MS2 predicts that NiAs-type CrTe (remark: not the ground state; doubtful: it includes the strain energy of another functional's geometry) has an E_f of -0.1 eV per atom. PET-OMAD-S (machine-learned potential) gives SSe₂TeZn₄ (P3m1) an E_f of -0.6 eV per atom. DFT (r2SCAN) gives CdSnSeTe (R3m) (remark: doubtful: it includes the strain energy of another functional's geometry) an E_f of -0.4 eV per atom. Measurements on SiO2 (amorphous, glass) find a formation enthalpy of -903.49 kJ/mol. DFT (r2SCAN) predicts that SiO2 (I41/amd) (remark: doubtful: it includes the strain energy of another functional's geometry) has an E_f of -2.8 eV per atom. DFT (r2SCAN) gives Ge₂Pt₅Si₃ (P4/mmm) an E_f of -0.1 eV per atom. DFT (PBEsol) gives AlMg₂Mn₃S₈ (R3̄m) an E_f of -0.9 eV per atom. DFT (r2SCAN) predicts that LuYOsCu (F-43m) has an E_f of -0.3 eV per atom. DFT (r2SCAN) predicts that Al₅As₂P₂Sb (Imm2) has an E_f of -0.6 eV per atom. SevenNet-0 (machine-learned potential) predicts that Al₂CuIr (P4/mmm) has an E_f of -0.6 eV per atom. MACE-MPA-0 (machine-learned potential) gives CoPtSi4 (R-3m) an E_f of -0.4 eV per atom. DFT (PBE) predicts that N₈Si₃Zr₃ (P6̄) (remark: doubtful: it includes the strain energy of another functional's geometry) has an E_f of -1.2 eV per atom. PET-MAD-S 1.6+D3(BJ) (machine-learned potential) predicts that Al₂AsBN₄ (Cm) has an E_f of -0.7 eV per atom. PBE+D3(BJ) gives Al₂Sn (I4/mmm) an E_f of 0.1 eV per atom. DFT (PBE) predicts that As₆Ge₅Ni₃ (I4̄3m) has an E_f of 0.0 eV per atom. DFT (r2SCAN) predicts that Al₄C₂Ge (R3m) has an E_f of 0.1 eV per atom. DFT (PBEsol) gives antiperovskite CMgNi₃ an E_f of -0.2 eV per atom. r2SCAN+rVV10 gives SnSi2CGe2 (I-4m2) (remark: doubtful: it includes the strain energy of another functional's geometry) an E_f of 0.4 eV per atom. DFT (PBE) gives Co₂Mg (P6₃/mmc) (ferromagnetic) (remark: doubtful: it includes the strain energy of another functional's geometry) an E_f of 0.0 eV per atom. DFT (r2SCAN) predicts that AlB₄N₄P (Cm) (remark: doubtful: it includes the strain energy of another functional's geometry) has an E_f of -0.8 eV per atom. DFT (r2SCAN) predicts that Cd₄S₂SeTe (P1) has an E_f of -0.7 eV per atom. SCAN gives SnGeTe2 (C2) (remark: doubtful: it includes the strain energy of another functional's geometry) an E_f of -0.1 eV per atom. DFT (PBE) predicts that Ir₂PtSi₄Ti (Pm) (remark: doubtful: it includes the strain energy of another functional's geometry) has an E_f of -0.6 eV per atom. Experiment gives Cu3S4Sb (I-42m) a formation enthalpy of -248 kJ/mol (powder, 298 K, EMF). DFT (LDA) gives Cu₃S₄Sb (I4̄3m) (remark: doubtful: it includes the strain energy of another functional's geometry) an E_f of 0.3 eV per atom. Experimentally, Cu3Si (phase not stated) has a formation enthalpy of -13.6 kJ/mol. RPBE predicts that Cu₃Si (P6̄m2) has an E_f of 0.1 eV per atom. DFT (PBE) gives Al₂AsSb (F4̄3m) (remark: doubtful: it includes the strain energy of another functional's geometry) an E_f of -0.3 eV per atom. PET-OMat-S (machine-learned potential) predicts that GaNb₈Ni₂Si (P422) has an E_f of -0.3 eV per atom. PET-OMat-S (machine-learned potential) gives a nanosheet of S₂Zr an E_f of -1.6 eV per atom. PET-OMat-S (machine-learned potential) predicts that Cu₂HfZr (Pmma) has an E_f of -0.1 eV per atom. DFT (PBEsol) predicts that Ba₂HgMnO₄ (P4/mmm) has an E_f of -2.0 eV per atom. SevenNet-l3i5 (machine-learned potential) predicts that Mn₂SSe (P4mm) (remark: doubtful: it includes the strain energy of another functional's geometry) has an E_f of -0.4 eV per atom. DFT (LDA) predicts that GeSi₁₀Sn (Cm) (remark: doubtful: it includes the strain energy of another functional's geometry) has an E_f of 0.1 eV per atom. r2SCAN+D3(BJ) gives pyrite-type Se₂Zn (Pa3̄) (remark: doubtful: it includes the strain energy of another functional's geometry) an E_f of -0.4 eV per atom.